First-principles data

We ran hybrid DFT (HSE06) on a (001)-oriented surface of cubic GeTa (P2₁3, No. 198) (12.7 Å slab) and found that its DOS near EF (about ±0.2 eV) is 0.298 states/eV per atom.
When a (110)-oriented surface of tetragonal AuZr₃ (P4/mmm, No. 123) (4.5 Å slab) is calculated with HISS+SOC, the calculated Eg is 0.00 eV. In the lab, bulk AuZr3 (Pm-3n) shows a band gap of 0 eV (a metal, no gap).
We ran MACE-MPA-0 (machine-learned potential) on a (100)-oriented surface of orthorhombic Pb₂Se₃Sn (Cmmm, No. 65) (9.1 Å slab) and found that its surface energy is 0.22 J m-2.
We ran r2SCAN+rVV10 on a neutral vacant Cl site (site 2 of 3) in orthorhombic Cl₇Mo₂O₂Tl (Pmmn, No. 59) (pure-element reservoirs, 24-atom supercell) and found that its E_f is 2.56 eV.
We ran DD-RSH-CAM on monoclinic Cd₃S₅Se₃Zn₅ (Pm, No. 6) and found that its calculated maximum bandgap in the neighbourhood of the Fermi energy is 2.603 eV and its calculated E_LUMO − E_HOMO is 2.603 eV.
When rutile O₂Ti is calculated with DFT (PBEsol), the E_f is -3.14 eV atom⁻¹. Experimentally, O2Ti (P42/mnm) has a formation enthalpy of -945 kJ/mol, or -3.26 eV/atom (rutile, 298 K).
We ran hybrid DFT (HSE06) on a (010)-oriented surface of orthorhombic Al₂Ga₃P₄Sb (Imm2, No. 44) (4.0 Å slab) and found that its calculated Eg is 1.69 eV.
We ran OFR2 on monoclinic Cd₃S₂SeTe₃Zn₃ (Cm, No. 8) and found that its hole eff. mass (directional harmonic avg.) is 0.236 m₀ and its ΔH_mix relative to Cd₆S₂SeTe₃ (Cm) and Zn₆S₂SeTe₃ (Cm) is 1.711 meV/atom.
When a (010)-oriented surface of orthorhombic Cd₂HgSeTe₂ (Cmc2₁, No. 36) (11.7 Å slab) is calculated with DFT (r2SCAN), the conduction band minimum below the vacuum level is 4.26 eV.
When As substituting for S (site 1 of 4) in HgZn5S4Se2 (P3m1) (1 in 16) is calculated with HSE12, the calculated E_LUMO − E_HOMO is 0.000 eV.
We ran DFT (r2SCAN) on chalcopyrite AgInS2 (I-42d) and found that its lattice constant a is 5.897 angstrom and its lattice constant c is 11.33 angstrom. In the lab, AgInS2 (I-42d) shows a = 5.82 Å (chalcopyrite, 300 K).
We ran DFT (r2SCAN) on RhPb2 (I4/mcm) and found that its volume is 22.2 A^3/atom. Experiment gives RhPb2 (I4/mcm) a volume of 21.64 Å³/atom (diffraction).